Simulation summary

Calculations on Ir5La2B4 (No. 69) with r2SCAN yield a magnitude of CQ(B) of 0.670 MHz and a highest zero-field quadrupole resonance frequency of the B nuclei of 0.357 MHz.
Calculations on PtZrMg2 (No. 63) with r2SCAN yield a calculated bandgap energy of 0.00 eV.
With r2SCAN, we obtain for In3Mg2Ca3 (No. 71) a dNN(Mg–In) of 3.01 Å, a dNN(Ca–Mg) of 3.27 Å, a dNN(Ca–In) of 3.31 Å and a Ca–Ca nearest-neighbor distance of 3.39 Å.
With r2SCAN, we obtain for ordered Mg2.5Zn0.5In (No. 139) an electronic density of states at the Fermi level N(EF) of 0.33 per eV per atom.
With r2SCAN, we obtain for Zn4Rh5Cr (No. 123) a maximum spin moment within an atomic sphere of 2.63 μ_B.
Calculations on CaZnSi2O6 (C2/c) with r2SCAN yield a B0 of 91 GPa. When it is measured, the bulk modulus is 109.6 GPa (single crystal, high-pressure single-crystal X-ray diffraction).
Calculations on Ga2AuTi2 (No. 127) with r2SCAN yield an EFG tensor eigenvalue Vzz for Ti of -3.53 ×10²¹ V/m², a ηQ(Ti) of 0.21, a magnitude of CQ(Ti) of 21.1 MHz, a highest zero-field quadrupole resonance frequency of the Ti nuclei of 4.50 MHz, an EFG tensor eigenvalue Vzz for Ga of -5.14 ×10²¹ V/m² and a ηQ(Ga) of 0.06.
With r2SCAN, we obtain for GaZn2Au4 (No. 63) a width of the photon-energy range with hyperbolic dispersion of 0.00 eV and an absorptive part ε2 of the interband dielectric function averaged from 800 to 2500 nm of 32.